Computed values

We ran PBEsol on Mg2LaPt2 (I4/mmm, tetragonal) and found that its cell volume per atom is 20.7 Å³ per atom.
We ran BEEF-vdW on Zr2TaNb2Fe (C2/m, monoclinic) and found that its cell volume per atom is 18.8 Å³ per atom.
We ran r²SCAN+D3(BJ) on BaSeS (Cmcm, orthorhombic) and found that its cell volume per atom is 30.3 Å³ per atom.
When SnPb5S3Te3 (Cm) is calculated with r2SCAN, the cell volume per atom is 31.1 Å³ per atom.
When BaIn2Po4 (I422, tetragonal) is calculated with LDA, the cell volume per atom is 37.6 Å³ per atom.
We ran r2SCAN on Co2Fe3Ni3 (P4mm, tetragonal) and found that its cell volume per atom is 11.1 Å³ per atom.
When Na2PtS2 (Immm) is calculated with LDA, the cell volume per atom is 19.0 Å³ per atom.
We ran HSE06 on HfTa2WSi2 (Fmm2, orthorhombic) and found that its cell volume per atom is 16.1 Å³ per atom.
When SrLaF5 (P4/mmm, tetragonal) is calculated with PBEsol, the cell volume per atom is 14.1 Å³ per atom.
When K5CuBi2 (R-3m, rhombohedral) is calculated with BEEF-vdW, the cell volume per atom is 40.5 Å³ per atom.
When LiCuHPS4 (P1, triclinic) is calculated with PET-OMAD-S (machine-learned potential), the cell volume per atom is 17.1 Å³ per atom.
We ran PBEsol on YScAu2Ge2 (P3m1, trigonal) and found that its cell volume per atom is 19.2 Å³ per atom.
We ran MACE-MPA-0 (machine-learned potential) on Ba2PdO3 (Immm, orthorhombic) and found that its cell volume per atom is 18.2 Å³ per atom. In the lab, it shows a volume of 17.39 Å³/atom (diffraction).
We ran PBEsol on ordered In0.5GaAl0.5NP (Pm, monoclinic) and found that its cell volume per atom is 16.6 Å³ per atom.
We ran SevenNet-l3i5 (machine-learned potential) on V4Cr3 (Cm, monoclinic) and found that its cell volume per atom is 12.5 Å³ per atom.
When ordered Tl2S0.5Te0.25Se0.25 (P-1, triclinic) is calculated with PBEsol, the cell volume per atom is 30.8 Å³ per atom.
When Ag2SiSe3 (Cm, monoclinic) is calculated with PET-OMat-S (machine-learned potential), the cell volume per atom is 25.5 Å³ per atom.
When Bi2SSeTe (Pm, monoclinic) is calculated with rev-vdW-DF2, the cell volume per atom is 30.0 Å³ per atom.
When Sr3PbO5 (P-43m, cubic) is calculated with MACE-MPA-0 (machine-learned potential), the cell volume per atom is 19.2 Å³ per atom.
When SrCaIr3Rh (R3m, rhombohedral) is calculated with r2SCAN, the cell volume per atom is 18.5 Å³ per atom.
We ran PBEsol on Tl4ZrTe4 (P-1) and found that its cell volume per atom is 31.8 Å³ per atom.
We ran SevenNet-0 (machine-learned potential) on Na2TiNi2S4 (C2/m, monoclinic) and found that its cell volume per atom is 16.9 Å³ per atom.
We ran PET-OMat-S (machine-learned potential) on Pt5Cu (Cmmm) and found that its cell volume per atom is 15.0 Å³ per atom.
We ran PBEsol on Hf6CuTe2 (P-62m, hexagonal) and found that its cell volume per atom is 20.1 Å³ per atom.
We ran PBEsol on Be4SiC3N8 (C2, monoclinic) and found that its cell volume per atom is 6.7 Å³ per atom.
We ran rVV10 on VOBr2 (Immm, orthorhombic) and found that its cell volume per atom is 21.2 Å³ per atom.
We ran r2SCAN on Nb (Fd-3m) and found that its cell volume per atom is 18.7 Å³ per atom. When Nb (Im-3m) is measured, the volume is 18.56 Å³/atom (diffraction).
When ordered Zr0.5Ti1.5CuAu3 (I4mm, tetragonal) is calculated with PET-OMat-S (machine-learned potential), the cell volume per atom is 16.8 Å³ per atom.
We ran PBEsol on ordered Cd0.25Hg0.75Se (P-43m, cubic) and found that its cell volume per atom is 28.8 Å³ per atom.
When ordered In0.75Ga0.25VO4 (C2, monoclinic) is calculated with PBEsol, the cell volume per atom is 10.7 Å³ per atom.
We ran SevenNet-0 (machine-learned potential) on Pt2Co3Rh5Ni6 (Fmm2, orthorhombic) and found that its cell volume per atom is 12.7 Å³ per atom.
When As3Se4 (R-3m, rhombohedral) is calculated with r²SCAN+rVV10, the cell volume per atom is 22.7 Å³ per atom.